Crystal & Symmetry & experiment & Theory & Volume [Å³/atom] \\
\hline
CaIn$_2$GeN$_4$ & I-42m, #121 & - & DFT (r2SCAN) & 14.5 \\
SnSe & R-3m & SnSe (Fm-3m): volume 27.27 Å³/atom (diffraction) & r²SCAN+rVV10 & 29.1 \\
ordered K$_{0.5}$Na$_{0.5}$Si & I4$_1$/acd, #142 & - & DFT (r2SCAN) & 26.8 \\
SrLaO2(O2) & Cm & - & DFT (r2SCAN) & 16.6 \\